Computed values

At the DFT-r2SCAN level, orthorhombic MgSiN2 in Pna21 (+1.2% uniaxial strain along [100]) shows a maximum distance from N to its first-shell neighbors of 1.766 angstrom and an average strain perpendicular to the loading direction of -0.305 %. At the MACE-MPA-0 (machine-learned potential) level, tetragonal PtSeO<sub>4</sub> in I-4 shows an elastic tensor component C<sub>44</sub> of 15.02 GPa, a Poisson's ratio (Hill) of 0.246, a speed of sound (longitudinal, polycrystalline) of 3.484 km s⁻¹, a transverse acoustic velocity v<sub>T</sub> in polycrystalline form of 2.021 km s⁻¹ and a θ<sub>D</sub> from the mean sound velocity of 271.1 K. At the GFN1-xTB (tight binding) level, Ge8SnSi in Cm shows a highest zone-center phonon frequency of the computed cell of 305.1 cm^-1 and a mixing enthalpy with respect to C2/m Ge<sub>4</sub>Si and C2/m Ge<sub>4</sub>Sn of 2.620 meV per atom. At the rMS-RPBEl level, WZnAl2 in I-4m2 (at 10 GPa) shows a DOS within ~0.2 eV of E<sub>F</sub> of 0.126 states/eV per atom. According to DFT-r2SCAN, cubic Ba<sub>3</sub>MgSe<sub>4</sub> in Pm-3m (remark: doubtful: the cell and its end members may not have kept one structure) has a mixing enthalpy with respect to Fm-3m MgSe and Fm-3m BaSe of 205.2 meV per atom. At the DFT-PBEsol level, tetragonal CaInN in P4/nmm shows a lowest optical-branch frequency at the BZ center (negative for an imaginary mode) of 104.6 cm^-1. According to DFT (LDA), tetragonal CuNb<sub>2</sub>Sb<sub>3</sub> in P-4m2 has a volume per atom of 19 Å³ per atom. According to DFT-PBEsol, monoclinic In<sub>2</sub>GaAlP<sub>4</sub> in Pm has a lowest optical-branch frequency at the BZ center (negative for an imaginary mode) of 51.96 cm^-1. According to DFT-HSE06, tetragonal RuCu<sub>3</sub> in I4/mmm has a lowest optical-branch frequency at the BZ center (negative for an imaginary mode) of 160.1 cm^-1. According to HISS+SOC, 1T-SiTe<sub>2</sub> in P-3m1 (uniaxially strained by -1% along [11-20]) has a computed VBM–CBM gap of 0.0 eV. At the MACE-MPA-0 (machine-learned potential) level, hexagonal BaAuO<sub>2</sub> in P6<sub>3</sub>/mmc ([0001], [11-20] shear strain component = +3.38%) shows a lowest optical-branch frequency at the BZ center (negative for an imaginary mode) of 26.53 cm^-1. At the DFT-HSE06 level, monoclinic InHOSe in P2<sub>1</sub>/m (cell parameters taken from LuHOSe) shows a computed VBM–CBM gap of 0.6 eV. According to DFT-HSE06, tetragonal Cu<sub>2</sub>PtIn in I4/mmm (cell parameters taken from Rh<sub>2</sub>PtIn) has a computed VBM–CBM gap of 0.0 eV. At the DFT-r2SCAN level, orthorhombic ZnAs (uniaxially strained by -0.8% along [010]) shows a strain energy of 0.473 meV per atom and a uniaxial stress σ (positive in tension) of -0.994 GPa. According to PET-MAD-S 1.6 (machine-learned potential), tetragonal AlN in P4<sub>2</sub>/mnm (uniaxially strained by +3% along [110]) has a strain energy of 8.780 meV per atom and a uniaxial stress σ (positive in tension) of 8.712 GPa. At the DFT-r2SCAN level, tetragonal Cs<sub>2</sub>CdCl<sub>3</sub>I in I4mm (cell parameters taken from Cs<sub>2</sub>PbCl<sub>3</sub>I) shows a computed E<sub>g</sub>^dir of 3.349 eV. At the DD-RSH-CAM level, MgCdO2 in I-42d shows a computed E<sub>g</sub>^dir of 4.016 eV. Measurements on BaCoO2 (P3121) find a volume of 16.62 Å³/atom (diffraction). According to DFT-PBEsol, orthorhombic BaCoO<sub>2</sub> in Cmcm has a volume per atom of 16 Å³ per atom. At the r2SCAN+rVV10 level, orthorhombic Zr<sub>4</sub>IrCu in Cmmm shows a volume per atom of 19 Å³ per atom. According to DFT (LDA), monoclinic Y<sub>4</sub>Te<sub>3</sub>Se<sub>2</sub>S<sub>2</sub> in C2 (remark: doubtful: it includes the strain energy of another functional's geometry) has a ΔE<sub>f</sub> of -1.7 eV per atom. According to TM, Co6Zn3Sn2Pb in Immm has a DOS within ~0.4 eV of E<sub>F</sub> of 0.663 states/eV per atom, a spin polarization P close to the Fermi level of 3.86 % and a largest single-site spin moment (m<sub>max</sub>) of 0.547 μB. According to DFT-r2SCAN, Ca2RuRhN2 in Pmmm has a unit-cell edge length a of 3.766 angstrom, a b-axis length of 3.745 angstrom, a cell parameter along the c axis of 6.719 angstrom, a theoretical density of 5.469 g/cm3, a ⟨d<sub>NN</sub>⟩ of 2.092 angstrom and a mean bond length at the Ru site for 2-fold coordination of 1.883 angstrom. According to r2SCAN+SOC, rhombohedral Na<sub>2</sub>HgSnCl<sub>6</sub> in R3 has a ΔE<sub>f</sub> of -1.4 eV per atom. As measured, ZrGeO4 (I41/a) has a highest zone-centre phonon of 802 cm⁻¹ (powder, Raman spectroscopy). At the DFT-PBEsol level, monoclinic ZrGeO<sub>4</sub> in C2/m (remark: without LO-TO splitting) shows a top zone-centre optical mode of 898 cm^-1.